PBE run on ordered Hf₀.₅Ti₀.₅O₂ (Pc), -0.5% axial strain in the [100] direction finished: volume = 11.0 Å³ per atom
PBE+D3(BJ) run on 1T-HfSe₂ finished: volume = 24.2 Å³ per atom
Vashishta (force field) run on orthorhombic tridymite (SiO₂) (C222₁), (001)-plane biaxial strain: -0.75% finished: volume = 14.2 Å³ per atom [experiment: unstrained SiO2 (C2221): volume 15.08 Å³/atom (diffraction)]
r2SCAN run on InAgHf₂O₆ (I4̄2m) finished: volume = 12.6 Å³ per atom